Relaxed structures from a DFT study of Bi on Se's site in ZnSe (F-43m)

They can include metastable forms and reference structures, such as a clean host or a free molecule. Learned potentials proposed many of the starting structures, and made any amorphous part.

A periodic cell (BiSe26Zn27, charge -1), relaxed in r2SCAN:
54
Lattice="-8.4998 0 8.4998 0 8.4998 8.4998 -8.4998 8.4998 0" pbc="T T T"
Zn -5.661 2.844 2.835
Zn -8.506 5.679 2.84
Zn -11.325 8.499 2.837
Zn -0.059 2.889 2.895
Zn -5.619 8.449 2.875
Se -4.245 4.258 4.252
Se -7.084 7.057 4.274
Se -9.949 9.907 4.286
Zn -8.498 2.837 5.684
Zn -2.831 2.842 5.664
Zn -11.33 5.664 5.667
Zn -5.677 5.677 5.664
Zn -14.16 8.499 5.669
Zn -8.501 8.498 5.66
Se -12.709 9.906 7.045
Se -7.073 4.275 7.056
Se -9.909 7.072 7.087
Se -4.242 7.082 7.076
Se -7.082 9.915 7.081
Se -9.915 12.757 7.08
Zn -5.596 2.89 8.435
Zn -11.315 2.838 8.499
Zn -14.158 5.679 8.492
Zn -8.495 5.652 8.501
Zn -2.831 5.678 8.507
Zn -0.046 8.447 8.452
Zn -11.336 8.498 8.495
Zn -5.659 8.502 8.493
Zn -8.501 11.344 8.496
Se -9.941 4.276 9.922
Se -12.72 7.056 9.911
Se -7.08 7.08 9.915
Bi -15.58 9.943 9.912
Se -9.916 9.915 9.915
Se -4.244 9.914 9.918
Se -12.717 12.78 9.914
Se -7.081 12.753 9.917
Se -9.943 15.554 9.921
Zn -11.331 5.677 11.321
Zn -8.502 8.502 11.337
Zn -11.348 11.339 11.333
Zn -14.166 14.157 11.331
Se -12.748 15.572 12.748
Se -9.92 7.083 12.755
Se -12.729 9.911 12.766
Se -7.079 9.916 12.752
Se -9.913 12.737 12.752
Se -15.583 12.777 12.778
Zn -14.162 11.337 14.149
Zn -8.487 5.677 14.165
Zn -11.332 8.53 14.165
Se -9.934 9.91 15.565
Se -12.746 12.737 15.582
Se -15.574 15.556 15.554

A periodic cell (BiSe26Zn27, charge +1), relaxed in r2SCAN with forces of up to 0.12 eV/Å left:
54
Lattice="-8.4998 0 8.4998 0 8.4998 8.4998 -8.4998 8.4998 0" pbc="T T T"
Zn -2.841 5.662 2.854
Zn -5.575 8.399 2.942
Se -4.245 4.205 4.249
Se -9.844 9.914 4.181
Se -7.085 7.025 4.278
Zn -11.329 5.67 5.666
Zn -5.639 5.661 5.654
Zn -0.026 5.66 5.673
Zn -8.463 8.499 5.666
Zn -2.832 8.483 5.663
Zn -11.335 11.322 5.665
Zn -5.633 11.303 5.688
Se -7.143 4.302 7.03
Se -9.937 7.129 7.064
Se -4.244 7.057 7.078
Se -7.069 9.906 7.086
Se -9.917 12.702 7.079
Se -12.819 9.918 7.154
Zn -5.595 3.144 8.421
Zn -0.091 8.402 8.389
Zn -8.513 5.736 8.483
Zn -2.82 5.663 8.47
Zn -11.336 8.503 8.535
Zn -5.655 8.49 8.492
Zn -8.488 11.317 8.508
Zn -2.843 11.304 8.472
Zn -5.663 14.145 8.501
Se -9.954 4.292 9.857
Se -12.727 7.034 9.916
Se -7.078 7.088 9.917
Bi -15.577 9.851 9.91
Se -9.913 9.908 9.926
Se -4.247 9.909 9.905
Se -7.081 12.734 9.915
Se -9.937 15.53 9.914
Se -12.699 12.798 9.977
Zn -8.505 8.492 11.338
Zn -2.827 8.502 11.292
Zn -5.675 11.319 11.32
Zn -8.498 14.146 11.329
Zn -8.574 3.142 11.428
Zn -5.642 5.739 11.351
Zn -11.317 11.304 11.359
Se -9.917 7.057 12.75
Se -7.09 9.908 12.746
Se -12.716 9.894 12.782
Se -9.921 12.748 12.753
Se -15.51 12.798 12.803
Se -12.719 15.631 12.774
Zn -8.525 11.306 14.146
Zn -5.7 8.503 14.166
Se -9.947 9.895 15.545
Se -12.736 12.748 15.579
Se -15.575 15.523 15.552

A periodic cell (BiSe26Zn27, charge +1, atomic moments summing to 1.5 μB), relaxed in r2SCAN:
54
Lattice="-8.4998 0 8.4998 0 8.4998 8.4998 -8.4998 8.4998 0" pbc="T T T"
Zn -5.67 5.669 0.016
Zn -8.48 5.669 2.827
Zn -2.838 5.668 2.845
Zn -0.2 3.033 3.019
Zn -5.504 8.448 3.002
Se -4.247 4.234 4.249
Se -7.071 7.062 4.269
Se -9.93 9.873 4.272
Zn -2.83 2.854 5.666
Zn -11.331 5.67 5.666
Zn -5.651 5.667 5.659
Zn -0.007 5.666 5.672
Zn -8.471 8.488 5.693
Zn -2.832 8.453 5.665
Zn -5.651 11.323 5.703
Se -7.116 4.266 7.049
Se -9.918 7.08 7.082
Se -4.25 7.06 7.093
Se -12.726 9.874 7.064
Se -7.077 9.909 7.093
Se -9.907 12.733 7.088
Zn -5.485 3.032 8.293
Zn -0.177 8.447 8.306
Zn -8.495 5.701 8.5
Zn -2.821 5.667 8.489
Zn -11.307 8.49 8.526
Zn -5.662 8.499 8.498
Zn -8.489 11.331 8.508
Zn -2.871 11.329 8.489
Se -9.943 4.264 9.881
Se -12.732 7.066 9.927
Se -7.08 7.082 9.917
Bi -15.573 9.862 9.921
Se -9.904 9.909 9.92
Se -4.255 9.909 9.916
Se -7.078 12.746 9.918
Se -12.725 12.752 9.944
Se -9.916 15.572 9.912
Zn -5.669 5.696 11.328
Zn -8.499 8.499 11.334
Zn -2.856 8.493 11.31
Zn -11.296 11.324 11.344
Zn -5.67 11.334 11.327
Se -9.905 7.06 12.745
Se -7.081 9.909 12.741
Se -9.909 12.769 12.74
Se -12.744 15.576 12.748
Se -12.676 9.938 12.82
Se -15.549 12.753 12.774
Zn -5.683 8.493 14.136
Zn -8.507 11.331 14.123
Se -9.988 9.949 15.506
Se -12.755 12.769 15.589
Se -15.58 15.568 15.572

A periodic cell (BiSe26Zn27, charge +2, atomic moments summing to 0.7 μB), relaxed in r2SCAN with forces of up to 0.12 eV/Å left:
54
Lattice="-8.4998 0 8.4998 0 8.4998 8.4998 -8.4998 8.4998 0" pbc="T T T"
Zn -2.85 5.663 2.851
Zn -0.209 3.125 3.034
Zn -5.508 8.437 3.001
Se -4.248 4.208 4.243
Se -9.888 9.868 4.226
Se -7.08 7.054 4.261
Zn -5.64 5.662 5.644
Zn -2.828 2.844 5.661
Zn -11.331 5.671 5.661
Zn -0.023 5.661 5.675
Zn -2.839 8.435 5.653
Zn -8.456 8.488 5.697
Zn -5.642 11.308 5.71
Se -7.137 4.269 7.035
Se -4.253 7.048 7.086
Se -9.925 7.095 7.07
Se -12.77 9.872 7.105
Se -7.07 9.904 7.093
Se -9.907 12.707 7.084
Zn -5.472 3.126 8.285
Zn -0.178 8.436 8.303
Zn -8.498 5.719 8.494
Zn -2.812 5.662 8.468
Zn -11.302 8.489 8.534
Zn -5.659 8.492 8.495
Zn -8.482 11.314 8.51
Zn -2.877 11.31 8.472
Zn -5.674 14.149 8.51
Se -9.951 4.263 9.856
Se -12.739 7.06 9.915
Se -7.08 7.085 9.911
Bi -15.578 9.843 9.908
Se -9.903 9.904 9.92
Se -4.258 9.907 9.903
Se -7.08 12.735 9.913
Se -9.921 15.562 9.912
Se -12.714 12.761 9.966
Zn -5.666 5.719 11.328
Zn -8.499 8.493 11.33
Zn -2.865 8.493 11.292
Zn -11.286 11.306 11.348
Zn -5.675 11.32 11.316
Zn -8.484 14.151 11.318
Se -9.906 7.049 12.736
Se -7.088 9.905 12.733
Se -9.916 12.768 12.74
Se -12.683 9.928 12.81
Se -15.524 12.758 12.781
Se -12.738 15.592 12.755
Zn -5.701 8.494 14.13
Zn -8.518 11.312 14.109
Se -9.991 9.932 15.499
Se -12.75 12.767 15.58
Se -15.578 15.556 15.567

A periodic cell (BiSe26Zn27, charge +2, atomic moments summing to 2.2 μB), relaxed in r2SCAN:
54
Lattice="-8.4998 0 8.4998 0 8.4998 8.4998 -8.4998 8.4998 0" pbc="T T T"
Zn -2.837 5.679 2.859
Zn -0.253 3.09 3.087
Zn -5.418 8.259 3.076
Se -4.255 4.245 4.241
Se -7.114 7.059 4.264
Se -9.942 9.879 4.281
Zn -2.831 2.882 5.665
Zn -11.33 5.671 5.665
Zn -5.638 5.68 5.659
Zn -0.026 5.679 5.67
Zn -8.489 8.508 5.714
Zn -2.832 8.488 5.664
Zn -5.67 11.327 5.712
Se -7.111 4.271 7.051
Se -9.918 7.074 7.078
Se -4.25 7.086 7.085
Se -12.716 9.879 7.053
Se -7.077 9.91 7.096
Se -9.903 12.744 7.092
Zn -5.409 3.09 8.244
Zn -0.244 8.259 8.253
Zn -8.491 5.713 8.503
Zn -2.826 5.679 8.468
Zn -11.283 8.509 8.505
Zn -5.668 8.502 8.505
Zn -8.492 11.328 8.505
Zn -2.876 11.328 8.504
Zn -5.672 14.119 8.505
Se -9.944 4.272 9.883
Se -12.731 7.057 9.879
Se -7.081 7.084 9.917
Se -9.902 9.909 9.918
Se -4.257 9.911 9.915
Bi -15.584 9.956 9.911
Se -7.079 12.733 9.916
Se -12.714 12.772 9.949
Se -9.929 15.555 9.953
Zn -5.669 5.714 11.328
Zn -8.493 8.503 11.328
Zn -2.879 8.509 11.326
Zn -11.285 11.327 11.327
Zn -5.669 11.329 11.327
Zn -8.489 14.119 11.325
Se -9.912 7.085 12.746
Se -7.081 9.911 12.738
Se -12.726 9.947 12.769
Se -9.918 12.749 12.754
Se -15.547 12.771 12.781
Se -12.741 15.574 12.756
Zn -5.671 8.509 14.117
Zn -8.491 11.329 14.119
Se -9.935 9.948 15.56
Se -12.741 12.749 15.577
Se -15.545 15.556 15.567

A periodic cell (BiSe26Zn27, charge +3), relaxed in r2SCAN:
54
Lattice="-8.4998 0 8.4998 0 8.4998 8.4998 -8.4998 8.4998 0" pbc="T T T"
Zn -5.53 5.531 0.125
Zn -8.45 5.666 2.822
Zn -2.895 0.054 2.853
Zn -5.652 2.806 2.863
Zn -2.684 5.514 2.904
Zn -0.284 3.155 3.279
Se -7.083 7.173 4.158
Se -4.255 4.224 4.299
Se -9.964 9.887 4.37
Zn -2.973 8.476 5.545
Zn -5.679 5.79 5.565
Zn -2.771 2.97 5.692
Zn -11.314 5.671 5.676
Zn -8.438 8.497 5.722
Zn -5.642 11.29 5.718
Zn -8.579 14.167 5.752
Se -7.173 4.376 6.935
Se -9.899 7.081 7.074
Se -4.269 7.085 7.077
Se -7.063 9.912 7.112
Se -9.916 12.756 7.222
Se -12.884 9.842 7.33
Zn -5.354 3.493 8.078
Zn -0.569 8.334 8.092
Zn -8.491 5.726 8.528
Zn -5.665 8.503 8.513
Zn -2.872 11.321 8.512
Zn -2.86 5.748 8.55
Zn -11.215 8.407 8.613
Zn -8.448 11.297 8.556
Bi -15.157 9.446 9.074
Se -9.805 4.133 9.887
Se -7.089 7.101 9.931
Se -4.257 9.918 9.922
Se -12.541 6.887 9.979
Se -9.885 9.903 9.955
Se -7.056 12.719 9.961
Se -12.758 12.796 9.993
Se -9.906 15.644 9.961
Zn -13.975 8.362 11.27
Zn -11.291 11.316 11.334
Zn -5.709 5.76 11.367
Zn -8.491 8.491 11.367
Se -12.811 9.94 12.66
Se -9.93 12.8 12.697
Se -9.894 7.063 12.8
Se -7.072 9.896 12.776
Se -12.735 15.591 12.783
Se -15.537 12.822 12.889
Zn -5.674 8.493 14.125
Zn -8.515 11.354 14.053
Se -10.093 10.005 15.368
Se -12.721 12.736 15.569
Se -15.472 15.631 15.809

A periodic cell (BiSe26Zn27, charge +3), relaxed in r2SCAN:
54
Lattice="-8.4998 0 8.4998 0 8.4998 8.4998 -8.4998 8.4998 0" pbc="T T T"
Zn -8.475 5.677 2.808
Zn -2.823 5.658 2.846
Zn -0.308 3.154 3.131
Zn -5.414 8.444 3.081
Se -4.254 4.24 4.239
Se -7.089 7.12 4.239
Se -9.936 9.878 4.267
Zn -5.628 5.718 5.617
Zn -0.019 5.655 5.644
Zn -2.84 2.885 5.664
Zn -11.332 5.697 5.661
Zn -2.802 8.441 5.654
Zn -8.467 8.527 5.72
Zn -5.64 11.331 5.729
Se -7.139 4.308 7.016
Se -9.924 7.108 7.07
Se -4.251 7.086 7.084
Se -12.789 9.873 7.118
Se -7.071 9.934 7.097
Se -9.909 12.739 7.083
Zn -5.403 3.234 8.191
Zn -0.226 8.452 8.249
Zn -2.79 5.715 8.452
Zn -8.493 5.753 8.494
Zn -11.277 8.508 8.534
Zn -5.665 8.524 8.495
Zn -8.488 11.343 8.509
Zn -2.892 11.337 8.474
Zn -5.677 14.156 8.509
Bi -15.365 9.736 9.735
Se -9.916 4.252 9.852
Se -12.739 7.081 9.912
Se -7.078 7.101 9.906
Se -9.9 9.926 9.917
Se -4.264 9.936 9.9
Se -7.084 12.76 9.909
Se -9.902 15.621 9.919
Se -12.709 12.781 9.954
Zn -5.667 5.745 11.313
Zn -8.489 8.518 11.313
Zn -2.891 8.53 11.296
Zn -11.261 11.338 11.338
Zn -5.682 11.344 11.307
Se -9.891 7.062 12.723
Se -7.088 9.925 12.724
Se -15.516 12.74 12.745
Se -9.911 12.807 12.729
Se -12.741 15.601 12.746
Se -12.641 9.971 12.839
Zn -5.705 8.505 14.1
Zn -8.51 11.344 14.076
Se -9.986 9.981 15.489
Se -12.749 12.796 15.582
Se -15.58 15.577 15.569

A periodic cell (BiSe26Zn27, charge +2, atomic moments summing to 0.7 μB), relaxed in r2SCAN:
54
Lattice="-8.4998 0 8.4998 0 8.4998 8.4998 -8.4998 8.4998 0" pbc="T T T"
Zn -2.837 5.641 2.867
Zn -0.279 3.125 3.108
Zn -5.473 8.405 3.057
Se -4.252 4.2 4.258
Se -7.079 7.048 4.277
Se -9.918 9.851 4.265
Zn -5.633 5.665 5.658
Zn -2.818 8.421 5.684
Zn -8.464 8.475 5.717
Zn -11.349 11.34 5.693
Zn -5.638 11.287 5.724
Zn -8.515 14.141 5.684
Se -7.146 4.287 7.032
Se -4.246 7.041 7.104
Se -9.945 7.091 7.087
Se -12.798 9.869 7.136
Se -7.077 9.894 7.105
Se -9.907 12.697 7.095
Zn -5.491 3.163 8.297
Zn -0.185 8.429 8.322
Zn -8.508 5.722 8.498
Zn -5.669 8.476 8.504
Zn -8.487 11.306 8.527
Zn -2.887 11.297 8.487
Zn -5.676 14.131 8.522
Zn -11.3 14.162 8.483
Zn -11.314 8.488 8.551
Se -9.937 4.237 9.867
Se -12.736 7.038 9.935
Se -7.09 7.071 9.926
Bi -15.494 9.803 9.886
Se -9.911 9.896 9.937
Se -4.268 9.893 9.915
Se -7.085 12.726 9.93
Se -9.919 15.562 9.931
Se -12.709 12.771 9.976
Zn -5.67 5.714 11.341
Zn -8.503 8.487 11.343
Zn -2.879 8.481 11.304
Zn -5.684 11.309 11.332
Zn -8.484 14.148 11.332
Zn -11.291 11.309 11.359
Se -9.922 12.769 12.748
Se -9.9 7.031 12.751
Se -12.658 9.916 12.84
Se -7.099 9.901 12.753
Se -15.528 12.721 12.777
Se -12.753 15.589 12.773
Zn -5.712 8.49 14.147
Zn -8.528 11.319 14.121
Zn -11.342 14.166 14.17
Se -9.982 9.929 15.52
Se -12.754 12.754 15.593
Se -15.581 15.542 15.585

A periodic cell (BiSe26Zn27, charge +2, atomic moments summing to 0.7 μB), relaxed in r2SCAN:
54
Lattice="-8.4998 0 8.4998 0 8.4998 8.4998 -8.4998 8.4998 0" pbc="T T T"
Zn -8.468 5.682 2.812
Zn -2.8 5.591 2.854
Zn -0.302 3.101 3.143
Se -7.078 7.134 4.218
Se -4.26 4.206 4.266
Se -9.967 9.868 4.315
Zn -5.637 5.743 5.593
Zn -2.808 8.438 5.642
Zn -8.519 14.093 5.645
Zn -2.891 2.848 5.734
Zn -11.331 5.674 5.669
Zn -8.462 8.499 5.718
Zn -5.625 11.288 5.713
Se -7.151 4.363 6.976
Se -9.944 7.109 7.086
Se -4.238 7.075 7.077
Se -7.067 9.909 7.104
Se -9.922 12.704 7.109
Se -12.904 9.869 7.255
Zn -5.453 3.383 8.267
Zn -8.507 5.741 8.501
Zn -2.761 5.741 8.474
Zn -5.655 8.495 8.5
Zn -8.485 11.315 8.526
Zn -2.874 11.291 8.469
Zn -5.662 14.119 8.509
Zn -11.311 8.471 8.578
Bi -15.291 9.789 9.627
Se -9.895 4.198 9.854
Se -12.703 6.986 9.937
Se -7.079 7.086 9.92
Se -9.908 9.904 9.935
Se -4.26 9.911 9.915
Se -7.082 12.735 9.925
Se -9.873 15.636 9.921
Se -12.654 12.851 9.982
Zn -5.665 5.743 11.348
Zn -8.5 8.488 11.338
Zn -2.876 8.503 11.31
Zn -5.682 11.32 11.327
Zn -11.274 11.331 11.351
Zn -13.94 8.434 11.476
Se -9.892 7.018 12.735
Se -7.091 9.903 12.746
Se -15.514 12.7 12.744
Se -9.903 12.801 12.732
Se -12.653 9.932 12.804
Se -12.744 15.609 12.783
Zn -8.515 11.336 14.097
Zn -5.726 8.483 14.151
Se -9.967 9.943 15.485
Se -15.585 15.49 15.547
Se -12.737 12.749 15.578
Zn -8.652 8.425 16.748

A periodic cell (BiSe63Zn64, charge -1), relaxed in r2SCAN:
128
Lattice="-11.333 0 11.333 0 11.333 11.333 -11.333 11.333 0" pbc="T T T"
Zn -5.659 2.834 2.833
Zn -8.501 5.676 2.833
Zn -11.337 8.512 2.836
Zn -14.155 11.331 2.837
Zn -0.062 2.888 2.895
Zn -8.446 11.274 2.886
Se -4.253 4.255 4.256
Se -7.079 7.081 4.254
Se -9.917 9.87 4.295
Se -12.799 12.748 4.3
Zn -8.5 2.834 5.674
Zn -2.853 2.835 5.685
Zn -11.339 5.668 5.671
Zn -5.668 5.67 5.665
Zn -8.504 8.486 5.683
Zn -16.998 11.327 5.669
Zn -11.336 11.331 5.655
Se -7.077 4.255 7.08
Se -9.923 7.082 7.083
Se -4.25 7.084 7.083
Se -12.753 9.909 7.087
Se -7.079 9.912 7.085
Se -15.582 12.739 7.083
Se -9.918 12.748 7.08
Se -12.755 15.588 7.086
Zn -11.333 2.834 8.517
Zn -5.647 2.835 8.48
Zn -14.166 5.665 8.501
Zn -8.503 5.687 8.482
Zn -2.832 5.67 8.501
Zn -11.339 8.496 8.499
Zn -5.668 8.505 8.499
Zn -19.83 11.331 8.511
Zn -14.168 11.327 8.498
Zn -8.501 11.335 8.492
Zn -11.333 14.167 8.492
Se -9.911 4.293 9.872
Se -12.751 7.081 9.916
Se -7.077 7.086 9.91
Se -15.579 9.909 9.913
Se -9.916 9.912 9.915
Se -4.252 9.911 9.912
Se -18.365 12.748 9.866
Se -12.752 12.749 9.915
Se -7.081 12.747 9.915
Se -15.579 15.589 9.911
Se -9.918 15.583 9.914
Se -12.754 18.414 9.912
Zn -14.151 2.835 11.334
Zn -8.435 2.889 11.271
Zn -16.996 5.668 11.327
Zn -11.333 5.65 11.333
Zn -5.649 5.688 11.335
Zn -19.83 8.512 11.33
Zn -14.167 8.496 11.327
Zn -8.501 8.493 11.333
Zn -2.852 8.486 11.336
Zn -17.01 11.331 11.33
Zn -11.336 11.332 11.331
Zn -5.66 11.335 11.334
Zn -0.054 11.274 11.281
Zn -14.174 14.167 11.333
Zn -8.497 14.17 11.33
Zn -11.333 17.009 11.334
Se -15.583 7.082 12.743
Se -18.371 9.87 12.749
Se -7.081 9.912 12.75
Se -15.586 12.748 12.749
Bi -21.248 12.759 12.749
Se -18.37 15.628 12.746
Se -12.752 15.583 12.748
Se -12.795 4.293 12.755
Se -9.916 7.078 12.75
Se -12.751 9.912 12.751
Se -9.916 12.749 12.75
Se -4.247 12.747 12.752
Se -7.081 15.583 12.752
Se -15.582 18.415 12.757
Se -9.917 18.418 12.75
Se -12.796 21.202 12.75
Zn -14.184 5.687 14.163
Zn -16.983 8.486 14.163
Zn -11.333 8.493 14.166
Zn -14.174 11.335 14.165
Zn -8.498 11.332 14.169
Zn -17.015 14.168 14.166
Zn -11.336 14.17 14.169
Zn -19.833 16.985 14.167
Zn -14.17 17.002 14.172
Zn -16.999 19.83 14.173
Se -12.756 7.086 15.59
Se -15.582 9.912 15.588
Se -9.917 9.912 15.585
Se -18.375 12.745 15.624
Se -12.752 12.747 15.586
Se -7.081 12.748 15.586
Se -21.254 15.626 15.629
Se -15.581 15.582 15.585
Se -9.915 15.583 15.586
Se -18.414 18.415 15.585
Se -12.753 18.409 15.587
Se -15.586 21.243 15.588
Zn -11.331 5.687 17.017
Zn -14.167 8.505 16.999
Zn -16.985 11.341 17.014
Zn -11.332 11.335 17.007
Zn -19.833 14.168 16.984
Zn -14.169 14.172 17.003
Zn -17 16.999 17
Zn -19.827 19.83 17.001
Zn -14.168 19.83 17.002
Se -12.755 9.911 18.415
Se -9.915 12.748 18.42
Se -15.583 12.754 18.416
Se -18.415 15.582 18.419
Se -12.751 15.581 18.416
Se -21.243 18.415 18.417
Se -15.582 18.409 18.417
Se -18.412 21.243 18.414
Zn -11.33 8.486 19.815
Zn -14.183 11.341 19.817
Zn -16.997 14.172 19.83
Zn -19.827 17.002 19.829
Zn -16.998 19.83 19.831
Se -12.791 12.744 21.209
Se -15.585 15.581 21.249
Se -18.413 18.409 21.246
Se -21.249 21.203 21.205

A periodic cell (BiSe63Zn64, charge +1, atomic moments summing to 1.5 μB), relaxed in r2SCAN:
128
Lattice="-11.333 0 11.333 0 11.333 11.333 -11.333 11.333 0" pbc="T T T"
Zn -8.504 8.502 0.015
Zn -8.497 5.666 2.836
Zn -2.865 5.696 2.842
Zn -11.318 8.502 2.829
Zn -5.644 8.48 2.852
Zn -0.205 3.037 3.027
Zn -8.33 11.284 3.013
Se -4.251 4.245 4.249
Se -7.078 7.074 4.256
Se -9.902 9.894 4.283
Se -12.772 12.719 4.276
Zn -2.857 2.849 5.691
Zn -5.662 5.668 5.669
Zn -0.009 5.692 5.695
Zn -14.165 8.505 5.666
Zn -8.48 8.479 5.692
Zn -2.831 8.487 5.666
Zn -11.31 11.321 5.698
Zn -5.617 11.303 5.716
Zn -8.481 14.159 5.711
Se -7.083 4.246 7.08
Se -9.927 7.086 7.081
Se -4.248 7.076 7.084
Se -12.752 9.917 7.087
Se -7.075 9.905 7.098
Se -15.582 12.735 7.083
Se -9.912 12.749 7.098
Se -12.747 15.578 7.087
Zn -2.884 11.306 8.448
Zn -5.641 2.849 8.475
Zn -14.171 5.676 8.494
Zn -8.49 5.698 8.466
Zn -2.835 5.669 8.498
Zn -17 8.505 8.5
Zn -11.332 8.509 8.502
Zn -5.665 8.487 8.503
Zn -0.015 8.483 8.479
Zn -14.159 11.335 8.509
Zn -8.491 11.329 8.508
Zn -11.331 14.169 8.512
Zn -5.671 14.171 8.502
Zn -8.5 17.008 8.514
Se -9.948 4.281 9.875
Se -12.756 7.092 9.911
Se -7.086 7.076 9.921
Se -15.581 9.918 9.916
Se -9.917 9.917 9.917
Se -4.258 9.908 9.913
Se -18.39 12.719 9.892
Se -12.747 12.749 9.919
Se -7.083 12.752 9.917
Se -15.579 15.578 9.918
Se -9.914 15.585 9.919
Se -12.751 18.41 9.915
Zn -8.312 3.035 11.123
Zn -0.184 11.286 11.141
Zn -11.333 5.71 11.333
Zn -5.638 5.692 11.324
Zn -14.165 8.51 11.334
Zn -8.496 8.513 11.328
Zn -2.85 8.485 11.318
Zn -11.33 11.337 11.336
Zn -5.676 11.331 11.325
Zn -14.154 14.169 11.335
Zn -8.501 14.168 11.335
Zn -2.882 14.165 11.317
Zn -11.333 16.998 11.333
Zn -5.681 17.01 11.333
Zn -16.972 11.322 11.358
Se -12.787 4.278 12.719
Se -15.586 7.087 12.74
Se -9.916 7.096 12.749
Se -12.749 9.917 12.749
Se -4.263 12.75 12.747
Se -9.916 12.751 12.75
Se -7.084 15.585 12.748
Se -12.764 21.242 12.741
Se -18.39 9.899 12.767
Se -7.084 9.918 12.751
Bi -21.243 12.7 12.755
Se -15.569 12.749 12.754
Se -18.389 15.599 12.775
Se -12.747 15.585 12.752
Se -15.579 18.419 12.759
Se -9.915 18.414 12.751
Zn -2.863 11.327 14.147
Zn -8.501 5.705 14.163
Zn -11.338 8.513 14.17
Zn -5.67 8.509 14.165
Zn -14.158 11.33 14.174
Zn -8.503 11.338 14.162
Zn -16.957 14.159 14.184
Zn -11.331 14.168 14.165
Zn -5.679 14.171 14.165
Zn -14.153 17.008 14.166
Se -12.744 7.075 15.579
Se -15.569 9.905 15.59
Se -9.915 9.917 15.581
Se -7.085 12.749 15.58
Se -12.749 12.752 15.582
Se -21.221 15.602 15.613
Se -15.57 15.601 15.586
Se -9.918 15.586 15.581
Se -18.412 18.421 15.585
Se -12.745 18.433 15.576
Se -15.586 21.25 15.583
Se -18.322 12.773 15.678
Zn -8.501 8.508 16.995
Zn -11.341 11.331 16.989
Zn -5.674 11.336 16.99
Zn -14.164 14.171 16.994
Zn -8.5 14.171 16.987
Zn -16.996 17.007 17.003
Zn -11.333 17.01 16.985
Se -12.753 9.907 18.406
Se -15.583 12.767 18.416
Se -9.919 12.75 18.401
Se -18.412 15.601 18.43
Se -12.757 15.603 18.399
Se -21.239 18.419 18.419
Se -15.584 18.426 18.415
Se -18.414 21.249 18.411
Zn -8.517 11.327 19.799
Zn -11.349 14.166 19.782
Se -12.844 12.783 21.154
Se -15.599 15.603 21.243
Se -21.256 21.238 21.229
Se -18.422 18.433 21.255

A periodic cell (BiSe63Zn64, charge +3), relaxed in r2SCAN:
128
Lattice="-11.333 0 11.333 0 11.333 11.333 -11.333 11.333 0" pbc="T T T"
Zn -8.368 8.368 0.128
Zn -5.681 2.863 2.839
Zn -2.813 5.655 2.842
Zn -11.284 8.485 2.842
Zn -8.478 5.645 2.86
Zn -5.508 8.352 2.938
Zn -0.339 3.191 3.171
Se -9.882 9.944 4.197
Se -4.228 4.234 4.26
Se -7.065 7.051 4.279
Se -12.762 12.723 4.261
Zn -8.472 8.531 5.635
Zn -5.698 11.324 5.628
Zn -5.636 5.66 5.672
Zn -14.171 8.53 5.661
Zn -2.818 8.481 5.676
Zn -11.28 11.331 5.664
Zn -8.491 14.127 5.664
Zn -14.191 14.155 5.711
Zn -11.322 17.037 5.717
Se -9.947 7.157 7.014
Se -7.122 4.269 7.08
Se -4.231 7.071 7.101
Se -12.743 9.942 7.056
Se -7.083 9.926 7.074
Se -15.6 12.72 7.112
Se -9.91 12.752 7.082
Se -12.743 15.581 7.092
Zn -5.458 3.084 8.307
Zn -8.508 5.819 8.408
Zn -0.191 8.354 8.359
Zn -2.989 11.356 8.386
Zn -16.987 8.505 8.504
Zn -11.334 8.541 8.489
Zn -5.661 8.51 8.478
Zn -14.115 11.328 8.521
Zn -8.497 11.339 8.499
Zn -11.322 14.166 8.503
Zn -5.709 14.185 8.487
Zn -14.148 17.001 8.512
Zn -8.493 16.968 8.513
Se -10.008 4.409 9.773
Se -12.77 7.121 9.884
Se -7.088 7.114 9.91
Se -15.563 9.919 9.897
Se -9.921 9.935 9.908
Se -4.27 9.937 9.908
Se -12.728 12.752 9.922
Se -7.097 12.767 9.907
Se -9.913 15.576 9.918
Se -15.566 15.599 9.98
Se -12.752 18.415 9.977
Se -18.575 12.664 10.193
Zn -8.189 3.484 10.908
Zn -0.627 11.057 10.892
Zn -11.354 5.779 11.331
Zn -5.65 5.754 11.339
Zn -14.152 8.511 11.337
Zn -8.5 8.549 11.323
Zn -2.897 8.507 11.334
Zn -11.32 11.337 11.345
Zn -5.706 11.349 11.321
Zn -8.501 14.168 11.343
Zn -2.938 14.202 11.324
Zn -5.672 16.999 11.336
Zn -14.116 14.145 11.353
Zn -11.3 16.97 11.352
Zn -16.873 11.225 11.452
Bi -20.809 12.273 11.894
Se -12.738 4.245 12.679
Se -15.517 7.024 12.731
Se -9.928 7.134 12.741
Se -12.748 9.923 12.75
Se -9.925 12.767 12.749
Se -4.29 12.771 12.739
Se -7.085 15.59 12.747
Se -18.199 9.71 12.805
Se -7.097 9.941 12.751
Se -15.544 12.749 12.77
Se -18.399 15.644 12.803
Se -12.747 15.595 12.758
Se -9.903 18.384 12.776
Se -15.598 18.455 12.782
Se -12.784 21.258 12.791
Zn -19.648 11.158 14.104
Zn -8.534 5.765 14.164
Zn -11.35 8.527 14.177
Zn -5.702 8.546 14.185
Zn -14.138 11.32 14.189
Zn -8.517 11.361 14.153
Zn -2.915 11.375 14.16
Zn -16.961 14.135 14.181
Zn -11.332 14.176 14.166
Zn -14.162 17.017 14.16
Se -18.438 12.733 15.521
Se -12.729 7.071 15.592
Se -15.544 9.909 15.613
Se -9.921 9.937 15.577
Se -12.752 12.77 15.586
Se -7.094 12.763 15.574
Se -21.215 15.618 15.605
Se -15.604 15.618 15.559
Se -9.927 15.591 15.589
Se -18.434 18.454 15.601
Se -12.763 18.458 15.557
Se -15.608 21.279 15.599
Zn -8.5 8.562 16.992
Zn -5.721 11.344 16.99
Zn -11.334 11.35 16.962
Zn -14.189 14.197 16.962
Zn -8.51 14.168 16.962
Zn -17.009 17.025 16.996
Zn -11.348 17.037 16.962
Se -15.661 12.8 18.338
Se -12.762 9.962 18.417
Se -9.925 12.762 18.407
Se -18.437 15.595 18.382
Se -12.783 15.632 18.368
Se -15.596 18.447 18.395
Se -21.216 18.452 18.45
Se -18.434 21.277 18.464
Zn -11.36 14.206 19.724
Zn -8.55 11.355 19.79
Zn -14.185 17.034 19.811
Se -12.918 12.853 21.084
Se -15.615 15.617 21.212
Se -18.406 18.405 21.225
Se -21.18 21.345 21.498
